DFT results

Sc$_2$AlN$_3$ [I4/mmm]
functional: revTPSS
remark: doubtful: the gap is so narrow that the bands may be inverted
electron effective mass m*: 0.20 m_0

Cs$_2$Au$_2$I$_3$Br$_3$ [Fmm2]
functional: r²SCAN
remark: doubtful: it includes the strain energy of another functional's geometry
excess enthalpy over a mechanical mixture of I4/mmm CsAuBr$_3$ and I4/mmm CsAuI$_3$: -0.091 meV per atom

cubic caesium iodide
functional: GGA-PBE
one-third of the trace of the high-frequency dielectric tensor: 3.194
polarization-averaged long-wavelength refractive index: 1.787
signed birefringence (n$_ε$ − n$_ω$): 0.000
measured: electronic permittivity 3.07, refractive index 1.7 (at 2500 nm)

Ag$_2$In$_3$, (0001)-oriented slab, thickness ~12 Å, Sn replacing the outermost In atoms
functional: GGA-PBEsol
E$_{vac}$ − E$_F$: 4.21 eV

cobalt ditelluride [P$\bar{3}$m1], 2D sheet, 4-layer
functional: rev-vdW-DF2
E$_{vac}$ − E$_F$: 5.06 eV

Cd2SeTe [P3m1], (11-20) surface, 8.9 Å film
functional: HSE06@PBE
electron affinity χ: 3.77 eV

TiTaSi$_4$ [F222], neutral Ti$_{\mathrm{Ta}}$ center, 36-atom supercell, referenced to the pure elements
functional: GGA-PBE
remark: doubtful: it includes the strain energy of another functional's geometry
E$_f$: -0.35 eV

ordered Mg$_{0.25}$Zn$_{0.75}$O [P3m1], neutral V$_{\mathrm{Zn}}$ center (site 2 of 3), simulation box of 32 atoms
functional: HSE
calculated largest gap near E$_F$: 1.882 eV
calculated gap between the highest occupied and lowest unoccupied levels: 0.381 eV
total spin magnetic moment of the cell: 2 Bohr magnetons
maximum spin magnetic moment on a single atom: 0.487 Bohr magnetons
measured: Mg0.25Zn0.75O (alloy, P63mc): band gap 3.83 eV (film, optical absorption)

Mo4Se3Te5 [Pm], P substituting for Te (site 2 of 5), 10% P
functional: r²SCAN+D3(BJ)
DOS within ~0.4 eV of E$_F$: 0.311 states/eV per atom

Cd$_5$HgS$_5$Se [P3m1], neutral V$_{\mathrm{Cd}}$ center (site 1 of 5), simulation box of 36 atoms
functional: PBE+D3(BJ)
remark: doubtful
total spin magnetic moment of the cell: 0.320 Bohr magnetons
maximum spin magnetic moment on a single atom: 0.051 Bohr magnetons

TiNbC$_2$ [R$\bar{3}$m]
functional: TPSS
DOS within ~0.4 eV of E$_F$: 0.319 states/eV per atom

ScTaFe [Fmmm], (110) surface, slab thickness = 4.5 Å
functional: GGA-PBEsol
remark: doubtful
E$_{surf}$: 2.21 J/m^2

ordered Ge$_{0.75}$Sn$_{0.25}$ [P3m1], Ga$_{\mathrm{Sn}}$ center, doped with 11.1% gallium
functional: GGA-PBE
lattice constant a: 4.193 Å
c-axis length: 6.965 Å
average distance from the dopant site to its 4 nearest neighbors: 2.489 Å
volume change per atom: -1.357 %

InGaSb2 [I-42d]
functional: GGA-PBEsol
remark: doubtful
c$_{44}$: 25.37 GPa
Poisson's ratio (Hill): 0.306
hardness (Vickers, empirical estimate): 3.164 GPa
polycrystalline longitudinal sound velocity: 3.645 km/s
S-wave velocity of the polycrystalline material: 1.926 km/s
Debye temperature from elastic constants: 203.1 K

MgZnSiO$_4$ [I2$_1$2$_1$2$_1$], Ga$_{\mathrm{Zn}}$ center, 1-in-4 replacement
functional: GGA-PBE
calculated largest gap near E$_F$: 2.961 eV
calculated gap between the highest occupied and lowest unoccupied levels: 0.000 eV

spinel Y$_2$ZnSe$_4$, Zr$_{\mathrm{Y}}$ center, doped with 12.5% zirconium
functional: PBEsol0
remark: doubtful
total spin magnetic moment of the cell: 0.500 Bohr magnetons
maximum spin magnetic moment on a single atom: 0.217 Bohr magnetons

CsTlClI [P4mm], (110) surface, slab thickness = 14.1 Å
functional: HSE06@PBE
ionization potential (IP): 5.53 eV

TaNbFe$_4$Al$_2$ [R$\bar{3}$m], (11$\bar{2}$0) surface, slab thickness = 8.4 Å
functional: GGA-PBE
remark: doubtful
E$_{surf}$: 2.73 J/m^2

rhombohedral graphite (carbon), 2D sheet, 4-layer
functional: vdW-DF
cleavage energy: 0.66 J/m^2

LiScBiNbO$_6$ [Pm]
functional: r²SCAN+rVV10
calculated bandgap energy: 3.36 eV

GeSb$_2$SeTe$_3$ [R3m], 2D sheet, 2-layer
functional: r²SCAN
remark: doubtful
electron affinity χ: 5.12 eV

CoNiSi4 [P4/mmm], (101) surface, 6.2 Å film
functional: GGA-PBE
nearest-neighbor distance averaged over all atoms: 2.301 Å
distance between the top and bottom atomic planes of the slab: 4.494 Å
shortest nearest-neighbor distance: 2.279 Å

gamma-TiAl [P4/mmm], W substituting for Ti, 1 in 16
functional: GGA-PBEsol
DOS within ~0.4 eV of E$_F$: 0.832 states/eV per atom

TiNbSi$_4$ [Pmma], Ga$_{\mathrm{Si}}$ center (site 1 of 4), doped with 12.5% gallium
functional: PW91
remark: doubtful: the average over energy may be far from the value at the Fermi level itself, and can even change the other way
DOS within ~0.4 eV of E$_F$: 0.316 states/eV per atom